First-principles data

compound & space group & case & theory & V/N [A^3/atom] & expt. \\
\hline
Nb₃Mo₃C₄ & P4mm & (001) biaxial strain, ε = -0.8% & DFT-PBEsol & 11.9 & - \\
α-quartz SiO2 & P3221 & - & PET-OMat-S (machine-learned potential) & 13.3 & volume = 12.57 Å³/atom (diffraction) \\
ordered Cd₀.₄Zn₀.₆Se₀.₈Te₀.₂ & Imm2 & (001) biaxial strain, ε = -3% & revPBE & 28.0 & - \\
TiInN2 & C2/m & -0.5% uniaxial strain along [010] & DFT-PBE & 11.5 & - \\
zinc-blende GaAs & F-43m & -2% biaxial strain in the (110) plane & GFN1-xTB (tight binding) & 23.5 & unstrained GaAs (F-43m): volume = 22.59 Å³/atom (diffraction) \\
ordered HfSi₀.₅Ge₀.₅O₄ & Pmmm & - & DFT-PBEsol & 10.7 & - \\
ordered Ga₀.₅Al₀.₅Sb & P3m1 & (11-20) biaxial strain, ε = +1% & DFT-PBEsol & 29.3 & - \\
VSn₂S₆ & P-3m1 & external pressure of 3 GPa & rev-vdW-DF2 & 19.7 & - \\
zincblende zirconium(IV) carbide & - & - & WC & 16.2 & ZrC (Fm-3m): volume = 12.98 Å³/atom (298 K, diffraction) \\
ordered W₀.₅Mo₀.₅N & P-3m1 & uniaxial strain ε = -1% along [0001] & PET-OMat-S (machine-learned potential) & 10.1 & - \\
diamond cubic elemental silicon & - & - & DFT-PBE & 20.4 & volume = 20.02 Å³/atom (300 K, diffraction) \\
BaPbZr₂O₆ & P4/mmm & (001) biaxial strain, ε = +1% & PET-OMAD-S (machine-learned potential) & 14.6 & - \\
Co₃RhAl₄ & Im-3m & - & DFT-PBE & 12.1 & - \\
LaY₂LuO₆ & P3m1 & - & DFT-PBEsol & 13.6 & - \\
ordered KAuI₁.₅Cl₁.₅ & Fmm2 & - & SevenNet-0 (machine-learned potential) & 37.1 & - \\
TaAl & P4/mmm & - & DFT-PBE & 16.8 & - \\